DFT results

PBEsol run on MgRuGa (I4mm) finished: mean atomic volume = 15 Å^3/atom
PET-OMAD-S (machine-learned potential) run on B2NP (I-42d), -2% strain applied along the [100] axis finished: mean atomic volume = 8 Å^3/atom
mBEEF run on Ruddlesden-Popper Sr2TiO4 (I4/mmm) finished: mean atomic volume = 14 Å^3/atom; vs observed: volume = 13.58 Å³/atom (diffraction)
mBEEF run on La3CoSn (Pm-3m) finished: mean atomic volume = 29 Å^3/atom